Simulation summary

| crystal | space group | system | functional | remark | result | experimental value |
|---|---|---|---|---|---|---|
| LuTaO4 | Cmc21 | - | DFT-r2SCAN | - | hole effective mass mh* harmonically averaged over directions 1.836 m_e | - |
| tetragonal Ca2 Se1 Te1 | P4/mmm, No. 123 | - | DFT-r2SCAN | - | calculated band-gap energy 2.2 eV | - |
| tetragonal Ba-Al-Au-Ga compound BaAlAu2Ga | I-4m2, No. 119 | - | DFT-r2SCAN | - | volume 23 Å³ per atom | - |
| monoclinic S2 Se1 Sn4 Te1 | Cm, No. 8 | - | PET-OMAD-S (machine-learned potential) | without LO-TO splitting | maximum zone-center phonon frequency (no LO-TO splitting) 185 cm⁻¹ | - |
| rhombohedral yttrium thallium selenide (YTlSe3) | R3m, No. 160 | - | HLE16 | - | calculated band-gap energy 0.6 eV | - |
| tetragonal Ag-Cu-Al compound Ag2CuAl | P4mm, No. 99 | - | r²SCAN+SOC | doubtful: it includes the strain energy of another functional's geometry | enthalpy of formation -0.1 eV atom⁻¹ | - |
| K2PtS2 | Cmc21 | at 3 GPa | DFT-HSE06 | - | calculated direct gap Eg,dir 2.979 eV | - |
| monoclinic Cl1 H1 O1 Rb2 | P2_1/m, No. 11 | - | DFT (LDA) | - | enthalpy of formation -1.8 eV atom⁻¹ | - |
| PbTiO3 | Imma | - | DFT-HSE06 | - | volume 13 Å³ per atom | PbTiO3 (P4mm): volume 12.68 Å³/atom (298 K, diffraction) |
| HfSnO4 | C2/c | - | HSE06+BSE | - | refractive index at 589 nm including excitonic effects 2.198 | - |
| tetragonal C2 Ge5 Ta2 Zr1 | I4/mmm, No. 139 | - | r²SCAN+SOC | - | enthalpy of formation 0.9 eV atom⁻¹ | - |
| rhombohedral silver lanthanum oxide (AgLaO2) | R-3m, No. 166 | - | DFT-r2SCAN | - | lowest zone-center optical phonon frequency (negative if imaginary) 84.25 cm⁻¹; ⟨ε∞⟩ 4.477; static refractive index n(0) averaged over directions 2.116; refractive index difference ne − no -0.060 | - |
| stannite Ag2ZnSiSe4 | I-42m | - | DFT-HSE06 | - | calculated density 5.307 g/cm³; mean NN distance 2.411 Å; lattice parameter along the a axis 5.595 Å; cell parameter along the c axis 12.49 Å; mean separation ⟨d⟩ between silver and its 4 closest neighbors 2.654 Å | - |
| cubic Ag1 F6 Te1 | Fm-3m, No. 225 | under biaxial strain of +1.6% in the (111) plane | DFT-r2SCAN | without LO-TO splitting | maximum zone-center phonon frequency (no LO-TO splitting) 460 cm⁻¹ | - |
| rhombohedral cesium hexachloroantimonate(V) | R-3, No. 148 | - | DFT (LDA) | doubtful | hole effective mass mh* harmonically averaged over directions 2.003 m_e | - |
| trigonal magnesium cadmium zinc sulfide (Mg2CdZn3S6) | P3m1, No. 156 | - | DD-RSH-CAM | - | calculated band-gap energy 2.1 eV | - |
| tetragonal Sc-Cu-Al compound Sc2CuAl | P4/mmm, No. 123 | - | DFT-PBEsol | - | enthalpy of formation -0.4 eV atom⁻¹ | - |
| rhombohedral gallium aluminum arsenide (Ga4Al3As7) | R3m, No. 160 | - | GFN1-xTB (tight binding) | - | volume 23 Å³ per atom | - |
| hexagonal Br1 Fr6 I1 Se2 | P-6m2, No. 187 | under biaxial strain of +2% in the (0001) plane | DFT-r2SCAN | - | E_strain 1.944 meV/atom; avg. in-plane stress (+ = tension) 0.251 GPa | - |
| orthorhombic Sr-Ni-In compound SrNiIn3 | Fmm2, No. 42 | - | vdW-DF3-opt1 | doubtful | N(E) within ~0.4 eV of EF 0.548 states/eV per atom | - |
| triclinic Cs2 O5 S1 Se1 | P1, No. 1 | - | SevenNet-l3i5 (machine-learned potential) | - | Voigt–Reuss–Hill shear modulus 4.62 GPa; isotropic Young's modulus in the Voigt–Reuss–Hill (VRH) scheme 12.47 GPa; maximum zone-centre phonon frequency ω_max of the modelled cell 1035 cm⁻¹; Poisson's ratio from the Hill-averaged bulk and shear moduli 0.351; polycrystalline longitudinal sound velocity 2.450 km/s; speed of sound (shear waves, polycrystal) 1.174 km/s | - |
| monoclinic Br2 Cl1 H1 K4 | P2/m, No. 10 | under biaxial strain of +2.25% in the (001) plane | DFT-r2SCAN | - | lowest zone-center optical phonon frequency (negative if imaginary) 45.95 cm⁻¹; ⟨ε∞⟩ 2.411; static refractive index n(0) averaged over directions 1.553 | - |
| NbTaAl6 | C2/m | - | DFT-HSE06 | doubtful: it includes the strain energy of another functional's geometry | enthalpy of formation -0.5 eV atom⁻¹ | - |
| trigonal Al2 Ga1 N2 P1 | P3m1, No. 156 | -2.25% [11-20] uniaxial strain | DFT-HSE06 | - | N(E) within ~0.2 eV of EF 0.040 states/eV per atom | - |
| orthorhombic Cs1 Na2 O6 Rb1 Zr2 | Amm2, No. 38 | - | MACE-MPA-0 (machine-learned potential) | - | enthalpy of formation -2.6 eV atom⁻¹ | - |
| hexagonal titanium zinc carbide (Ti6Zn2C) | P-62m, No. 189 | - | GAM | - | enthalpy of formation -0.1 eV atom⁻¹ | - |
| trigonal tantalum(IV) sulfide | P-3m1, No. 164 | with the lattice vectors of TaSe2 | r²SCAN+D3(BJ) | - | N(E) within ~0.2 eV of EF 0.613 states/eV per atom; mean magnitude of the group velocity on the Fermi surface 4.747 10⁵ m/s | - |
| cubic monocalcium silicate perovskite | Pm-3m, No. 221 | under biaxial strain of +4.5% in the (110) plane | rigid-ion Morse (force field) | - | volume 10 Å³ per atom | unstrained CaSiO3 (P-1): volume 13.26 Å³/atom (diffraction) |
| tetragonal platinum nickel silicide (PtNi3Si2) | P4mm, No. 99 | - | mBEEF | - | N(E) within ~0.2 eV of EF 0.198 states/eV per atom | - |
| TiCrSe2 | P-31m | - | DFT-r2SCAN | doubtful | enthalpy of formation -1.0 eV atom⁻¹ | - |
| tetragonal tantalum nickel silicide (TaNi2Si3) | P-4m2, No. 115 | - | DFT-r2SCAN | without LO-TO splitting | maximum zone-center phonon frequency (no LO-TO splitting) 375 cm⁻¹ | - |
| rhombohedral Ge5 Si1 Sn4 | R3m, No. 160 | at 2 GPa | DFT-PBEsol | - | lowest zone-center optical phonon frequency (negative if imaginary) 25.89 cm⁻¹ | - |